Calculated properties

Compound	Space group	lab value	Functional	Enthalpy of formation [eV atom⁻¹]
CuZn(OH)3Cl	P2_1/m	-	r²SCAN+U+rVV10	-1.18
LiBi3O4Cl2	Amm2	-	r2SCAN meta-GGA	-1.54
LiCaPaS4	Imma	-	r²SCAN+rVV10	-1.90
K4CuP2S8	P-1	-	r²SCAN+rVV10	-0.95
Y2Ni4InSi3	P-4m2	-	r2SCAN meta-GGA	-0.71
Mn2PtO6	P321	-	r²SCAN+U	-1.40
Sc5ZrN4	C2/m	-	r2SCAN meta-GGA	-1.71
CaPdAl2	Cmcm	-	r2SCAN meta-GGA	-0.70
Ag2CoBr4	I-42m	-	r²SCAN+U+rVV10	-0.48
C5H4Cl2N2O	Pna2_1	-	r²SCAN+rVV10	-0.15
ScNi2As2	P4/nmm	-	r2SCAN meta-GGA	-0.68
LiCu2SbS4	I-42m	-	r2SCAN meta-GGA	-0.54
CaCo5P3	Cmcm	-	r2SCAN meta-GGA	-0.62
K2PaIr3O12	C2	-	r2SCAN meta-GGA	-1.54
FePd4Zn3	P4/mmm	-	r2SCAN meta-GGA	-0.46
CaPtIn	Pnma	-	r2SCAN meta-GGA	-0.94
Mg4Ga5Sn	P4/mmm	-	r2SCAN meta-GGA	-0.04
MnNi2Rh5	I4/mmm	-	r2SCAN meta-GGA	-0.09
CoCr3P6Te2O24	P1	-	r²SCAN+U	-2.11
TlPa(BO3)2	C2/c	-	r2SCAN meta-GGA	-2.76
TmPaGe2O8	I-4m2	-	r2SCAN meta-GGA	-2.92
BiCuIrO6	Pc	-	r2SCAN meta-GGA	-0.83
Cs3Au2O4	C2	-	r2SCAN meta-GGA	-0.99
C9H14O6	P2_1	-	r²SCAN+rVV10	-0.50
CrN	P63/mmc	CrN (Fm-3m): formation enthalpy -117.88 kJ/mol (298 K)	r2SCAN meta-GGA	-0.84
Co2Fe3V(PO4)6	P1	-	r²SCAN+U	-2.19
Fe2NbAl	P4/mmm	-	r2SCAN meta-GGA	-0.17
CuZn5	P-62m	-	r2SCAN meta-GGA	-0.06
MnWO4	C2/c	MnWO4 (P2/c): formation enthalpy -1305 kJ/mol (powder, 298.15 K)	r²SCAN+U+rVV10	-2.19
VRu3	Pmm2	-	r2SCAN meta-GGA	-0.10
Mg3Ag3Zn2Ga	P-62m	-	r2SCAN meta-GGA	-0.09
AgBr7	P-1	-	r²SCAN+rVV10	-0.08